DFT results

6H-silicon carbide (#186) was studied in DFT-HSE06, where its V/N equals 10.3 A^3/atom. Experimentally, it has a volume of 10.36 Å³/atom (6-layer polytype, diffraction).